| crystal | symmetry | case | functional | remark | result | measured |
|---|---|---|---|---|---|---|
| CuFeS2 | I-42d | - | r2SCAN+rVV10 | without LO-TO splitting | top zone-centre optical mode 368 cm-1 | - |
| spinel ZnCr2S4 | - | - | LAK | - | magnetic moment per atom 0.9 Bohr magnetons per atom | saturation moment per atom = 0.8571 μB (single crystal, in a saturating field, 1.5 K, pulsed-field magnetisation) |
| orthorhombic KFeO2 | Pbca | - | DFT-PBE | - | computed smallest direct gap 1.71 eV | - |
| tetragonal Rh2VSn | I4/mmm | - | DFT-PBE | - | E_f -0.4 eV atom⁻¹ | - |
| Cs2Hg3S4 | Ibam | on the r2SCAN+rVV10 structure | HLE17 | - | computed energy gap 2.5 eV | band gap = 2.81 eV (direct) |
| BaMnF4 | Cmc21 | - | AM05 | - | compression modulus 55 GPa | - |
| bromellite (BeO) | - | - | r2SCAN+D4 | - | computed smallest direct gap 8.64 eV | band gap = 10.6 eV |
| skutterudite LaRu4P12 | - | - | MS2 | - | isotropic shear modulus 107 GPa; aggregate Young's modulus 268 GPa; orientation-averaged Poisson's ratio 0.247; elastic stiffness coefficient c11 312 GPa; elastic stiffness coefficient c12 108 GPa; elastic stiffness coefficient c13 108 GPa | - |
| tetragonal SrFe2As2 | I4/mmm | - | optB88-vdW | - | spin magnetic moment μ_S on the iron atom 1.77 Bohr magnetons | ordered moment = 0.94 μB (for Fe) |
| ThSi2-type BaGe2 | - | - | rev-vdW-DF2 | - | E_f -0.6 eV atom⁻¹ | - |
| CsCl-type TlBr | - | - | BLYP | - | highest zone-centre mode frequency (LO/TO splitting included) 90.3 cm-1; LO phonon frequency at Γ 90.3 cm-1 | zone-centre LO phonon = 101 cm⁻¹ (infrared reflectivity oscillator fit) |
| tetragonal TlSe | I4/mcm | - | BLYP | - | computed energy gap 0.6 eV | band gap = 0.73 eV (tetragonal, single crystal, indirect, optical absorption) |
| NaCl-type SrSe | - | - | optB86b-vdW | - | compression modulus 45 GPa | bulk modulus = 45.2 GPa (powder) |
| TiAl3-type TaPd3 | - | - | vdW-DF-cx | - | length of lattice vector a 3.881 Å; unit-cell parameter c 7.965 Å | a = 3.89 Å (TiAl3 type (DO22)) |
| CsCl-type CsI | - | - | r2SCAN+D4 | - | static dielectric constant 7 | static permittivity = 6.56 (CsCl structure, 300 K, 500 Hz to 20 MHz) |
| K3Cu3Th2S7 | Cmcm | on the r2SCAN structure | LC-ωPBE | - | computed energy gap 7.0 eV | optical gap = 2.49 eV (at an unstated temperature, by optical spectroscopy) |
| Cd4P2I3 | Pbca | - | DFT-PBE | - | volume per atom 30 Å³ per atom | volume = 28.83 Å³/atom (diffraction) |
| cubic PtAs2 | Pa-3 | - | r2SCAN, corrected for spin-orbit coupling | - | computed energy gap 0.4 eV | band gap = 0.8 eV (polycrystal, thermal gap, approximate, sintered sample, from 700-1000 K data, resistivity vs temperature) |
| cubic GeTe | - | - | PBE+D3 | - | computed smallest direct gap 0.22 eV | - |
| monoclinic TeCl4 | C2/c | - | revTPSS | it relaxed far from the starting structure | length of lattice vector a 20.144 Å; b lattice parameter 11.108 Å; unit-cell parameter c 18.306 Å; angle between the a and c axes 116.29 degrees | - |
| rhombohedral Rh2O3 | R-3c | geometry: r2SCAN | CAM-B3LYP | - | computed smallest direct gap 6.10 eV | Rh2O3 (III, Pbca): band gap = 1.2 eV |
| B33 HfPt | Cmcm | - | HSE06+D3 | - | E_f -1.2 eV atom⁻¹ | formation enthalpy = -226 kJ/mol (experimental value quoted from Gachon et al.) |
| TbIG (Tb3Fe5O12) | - | - | revPBE | 4f moments left out | magnetic moment per atom 0.2 Bohr magnetons per atom | saturation moment per atom = 0.91 μB (garnet, saturation moment at 0 K) |
| layered perovskite Sr2TiO4 | - | - | r2SCAN0 | without LO-TO splitting | top zone-centre optical mode 591 cm-1 | highest zone-centre phonon = 578 cm⁻¹ (powder, Raman) |
| tetragonal ScAg2 | I4/mmm | - | DFT-HSE06 | - | volume per atom 19 Å³ per atom | - |
| tetragonal Eu2ZnGe2OS6 | P-421m | - | BEEF-vdW | - | E_f -1.3 eV atom⁻¹ | - |
| cubic HoPt2 | Fd-3m | - | r2SCAN+D4 | - | E_f -1.2 eV atom⁻¹ | - |
| LiZnN | F-43m | on the r2SCAN structure | HSE06 with spin-orbit coupling | - | computed energy gap 1.9 eV | band gap = 1.91 eV (at an unstated temperature) |
| beta-FeB | - | - | r2SCAN+D4 | - | E_f -0.3 eV atom⁻¹ | formation enthalpy = -72.8 kJ/mol (orthorhombic, 298 K) |
| NaCl-type KI | - | - | SCAN | - | volume per atom 44 Å³ per atom | volume = 43.78 Å³/atom (diffraction) |
| orthorhombic BiPS4 | Ibca | - | BLYP | - | E_f -0.3 eV atom⁻¹ | - |
| orthorhombic Ru2Si3 | Pbcn | - | r2SCANh | - | volume per atom 14 Å³ per atom | volume = 13.45 Å³/atom (diffraction) |